We ran PET-OMat-S+D3(BJ) (machine-learned potential) on In2Al2BAs5 in Cm (-2% equibiaxial strain in (001)) and found that its volume is 22.2 Å^3/atom.

When Mo2SSe3 in P3m1 is calculated with PBE+D3(BJ), the calculated Eg is 0.66 eV.

When orthorhombic PbCl2 (+2.4% equibiaxial strain in (010)) is calculated with GGA-PBE, the electron effective mass m* is 1.02 m₀.

We ran GGA-PBEsol on CdHgSe2 in P3m1 and found that its volume is 28.5 Å^3/atom.

We ran PET-OMat-S (machine-learned potential) on Ni3NCl3 in Pm-3m and found that its min. optical phonon freq. at Γ (imag. as negative) is -194.5 cm⁻¹.

We ran r2SCAN+D3(BJ) on Bi5Sb3Se12 in Pm (+5.4% shear strain between [100] and [010]) and found that its calculated min. direct gap is 1.183 eV.

When alpha-BiFeO3 (+0.5% equibiaxial strain in (0001)) is calculated with GGA-PBE (remark: doubtful), the hole conductivity effective mass (directional harmonic mean) is 3.400 m₀.

We ran GGA-PBEsol on a 2D form of In2Sb2Se3Te3 and found that its average distance from each atom to its closest neighbor is 2.825 Å, its thickness between the outermost atoms is 6.947 Å, its lattice parameter along the a axis is 4.123 Å, its cell length b is 6.978 Å and its average distance from the In site to its 6 nearest neighbors is 2.888 Å.

We ran PBE0 on In4O4SeS in P-6m2 (+1% equibiaxial strain in (0001)) and found that its calculated min. direct gap is 0.753 eV.

When ZrSnC2 in P-4m2 is calculated with r²SCAN, the calculated Eg is 0.72 eV.

We ran WC on a sheet of SnPt2S6 and found that its IP is 6.46 eV.

When Si3C in P-4m2 (+2.4% equibiaxial strain in (001)) is calculated with r²SCAN, the volume is 15.2 Å^3/atom.

We ran GGA-PBEsol on Re2S3Te in P3m1 and found that its magnetization M is 0.06 μB per atom.

When BaSrCoNiO5 in Pmmm (at 4 GPa) is calculated with PBE+U, the volume is 12.6 Å^3/atom.

When SnSi3O8 in Cmmm (+2.4% uniaxial strain along [100], other dimensions held) is calculated with GGA-PBEsol, the average distance from each atom to its closest neighbor is 1.821 Å, the shortest Si–neighbor distance in the first coordination shell is 1.784 Å and the d_max from Si to its first coordination shell is 1.909 Å.

When hexagonal perovskite CsMgCl3 is calculated with HSE06@PBE, the calculated min. direct gap is 6.455 eV. In the lab, it shows a band gap of 8.5 eV.

When PbMgFeH6 in F-43m (at 12 GPa) is calculated with revPBE, the electron effective mass m* is 0.78 m₀.

When B4Ge in R-3m is calculated with r²SCAN, the mass per unit volume is 3.967 g/cm^3, the average distance from each atom to its closest neighbor is 1.855 Å, the lattice parameter along the a axis is 6.302 Å, the unit-cell edge length c is 12.69 Å and the average first-shell bond length around the Ge site is 2.160 Å.

We ran LAK on AuAg in Pm-3m (remark: doubtful: it includes the strain energy of another functional's geometry) and found that its E − E(CuPt-type) is 1.22 meV atom⁻¹.

We ran GGA-PBE on TiWO5 in Pmn2_1 (-0.5% equibiaxial strain in (001)) and found that its calculated Eg is 1.15 eV.

When BSbO4 in P3_121 is calculated with SevenNet-0 (machine-learned potential), the volume is 12.2 Å^3/atom.

We ran Tersoff (force field) on Ge2Si in P3m1 and found that its volume is 21.7 Å^3/atom.

We ran HSEsol on Ba2ZrTiO6 in P4mm (-1% equibiaxial strain in (110)) and found that its calculated min. direct gap is 3.990 eV.

When orthorhombic PtGe is calculated with DFT-LDA, the N(E) within ~0.2 eV of EF is 0.245 states/eV per atom.

We ran vdW-DF-cx on simple cubic Si and found that its N(E) within ~0.2 eV of EF is 0.437 states/eV per atom, its Fermi-surface average of vF is 13.21 10⁵ m/s, its Hill-averaged shear modulus GH is 29.57 GPa, its E_VRH is 80.45 GPa, its C11 is 207.9 GPa and its C12 is 40.21 GPa. Experimentally, Si (Fd-3m) has a shear modulus of 68.9 GPa and a Young's modulus of 160 GPa (298 K).

We ran DFT-LDA on CdMg6Se3Te4 in R3m and found that its volume is 30.0 Å^3/atom.

When Al8P2N3Sb3 in P3m1 is calculated with r²SCAN, the E_form is -0.36 eV/atom.

When a sheet of TiSSe (-1.2% biaxial strain in its plane) is calculated with BLYP (remark: doubtful), the electron work function is 5.07 eV.

When SrCaNb2O6 in P4/mmm is calculated with MACE-MPA-0 (machine-learned potential), the volume is 13.4 Å^3/atom.

We ran rev-vdW-DF2 on a 2D form of SnGeSb4Te8 (uniaxial strain of +1% parallel to the shortest primitive vector) and found that its IP is 4.83 eV.

When Pb2Al in I4/mmm is calculated with WC, the N(E) within ~0.2 eV of EF is 0.631 states/eV per atom.

When WMoS4 in P-6m2 (+1.5% biaxial strain in the (0001) plane) is calculated with r2SCAN+rVV10, the calculated min. direct gap is 1.415 eV. Experimentally, unstrained Mo0.5W0.5S2 (alloy, P63/mmc) has a smallest direct gap of 1.86 eV (300 K, A exciton transition energy, exciton binding not added).